First-principles data

At the r²SCAN+rVV10 level, the (110) surface of HgN3 (P21/c) shows a specific surface energy of 0.3 J m-2.
At the HSE06+D3 level, HfSe2S (P21/m) shows a calculated energy band gap of 0.9 eV.
According to GGA-PBEsol, HfTi<sub>3</sub> (P6<sub>3</sub>/mmc) has a B<sub>0</sub> of 116 GPa.
According to r²SCAN+rVV10, the (103) facet of AlHf<sub>4</sub>P (I422) has an E<sub>vac</sub> − E<sub>F</sub> of 3.9 eV.
According to r²SCAN, a neutral Pt monovacancy in Ba<sub>3</sub>PtZn<sub>2</sub> (Pnma) has a net moment change per monovacancy (ΔM<sub>vac</sub>) of 0.32 μ_B.
According to r²SCAN, Al<sub>2</sub>BGdOs<sub>2</sub> (P4/mmm) has a B<sub>0</sub> of 169 GPa.
According to r²SCAN, the (01-18) surface of Li2AgGa2 (R-3m) has an E<sub>vac</sub> − E<sub>F</sub> of 3.6 eV.
According to r²SCAN+rVV10, rock-salt yttrium(II) oxide (nonmagnetic calculation) has a mean atomic volume of 14 Å³ per atom.
According to r²SCAN+rVV10, the (110) facet of HNb<sub>2</sub> (C222) has a specific surface energy of 2.5 J m-2.
According to r²SCAN, of the electrons alone, at long wavelengths, InTaO4 (C2/c) has a n<sub>max</sub> − n<sub>min</sub> of 0.159 and a refractive index of 2.164.
At the r²SCAN level, La<sub>4</sub>N<sub>4</sub>Th (R-3m) shows a Wulff shape elongation of 1, an equilibrium crystal shape (ECS) flatness of 1.548, a fractional area of the dominant set of symmetry-equivalent faces on the Wulff polyhedron of 37 %, a weighted surface energy γ̄ (Wulff shape) of 0.75 J m-2, an energy of formation of a 5 nm nanocrystal of -1.312 eV/atom and an equilibrium morphology sphericity of 0.86.
According to r²SCAN, the (0001) facet of Pd<sub>2</sub>Pt (P-3m1) has a specific surface energy of 1.6 J m-2.
At the an optimally tuned hybrid (PBE-based, with a spin-orbit correction) level, Cs<sub>2</sub>Se<sub>2</sub>Te (Cmc2<sub>1</sub>) shows a calculated direct–fundamental bandgap difference (optimally tuned hybrid functional) of 0.05 eV.
At the HSE level, RbSbSe<sub>2</sub> (P-1) shows a calculated energy band gap of 2.2 eV.
According to r²SCAN, B<sub>2</sub>CoIr<sub>5</sub>Sc<sub>2</sub> (P4/mbm) has a formation energy per atom of -0.8 eV/atom.
At the HSE level, LiNbO3-type zinc tin trioxide shows a N<sub>v</sub>*K* (electrons, HSE06) of 1, an effective mass m* of electrons along the axis of smallest mass from the HSE06 hybrid functional of 0.24 mₑ, a maximum eigenvalue of the electron effective mass tensor at the HSE06 level of 0.24 mₑ, an assured HSE06 conduction-band complexity factor of 1, an assured electron density-of-states effective mass (HSE06) of 0.24 mₑ and a minimum vertical separation between the two lowest conduction bands near the CBM (HSE06, up to 5 eV) of 4.54 eV.
At the r²SCAN level, the (0001) facet of Al<sub>2</sub>Ir<sub>3</sub>Ti (P-3m1) shows a specific surface energy of 1.9 J m-2.
Experiment gives Y2Si2O7 (C2/m) a volume of 12.91 Å³/atom (100 K, diffraction). At the HSE level, beta-YPS (C2/m) shows a mean atomic volume of 13 Å³ per atom.
According to RPBE, the (101) surface of AuTl5Bi2 (C2/c) (remark: relaxed again to a volume 11% larger than its try's) has an adsorption energy of atomic carbon at the GGA-RPBE level of 4.73 eV.
At the r²SCAN level, Co<sub>2</sub>FeSn<sub>3</sub> (Pmma) shows an average vacancy-set energy of 0.86 eV.
At the r²SCAN+rVV10 level, AsBeLi (P4/nmm) shows an elastic shear modulus of 39 GPa and an E of 95 GPa.
According to r²SCAN+rVV10, Ag<sub>2</sub>In<sub>2</sub>S<sub>3</sub>Se (C2) has an elastic shear modulus of 13 GPa and an E of 36 GPa.
At the r²SCAN level, Bi<sub>7</sub>CuO<sub>32</sub>V<sub>8</sub> (P1) (remark: the magnetic order is undecided) shows a magnetic moment of 0.0 μB per atom.
At the optB86b-vdW level, GeIn<sub>2</sub>MgN<sub>4</sub> (Pmn2<sub>1</sub>) shows a mean atomic volume of 14 Å³ per atom.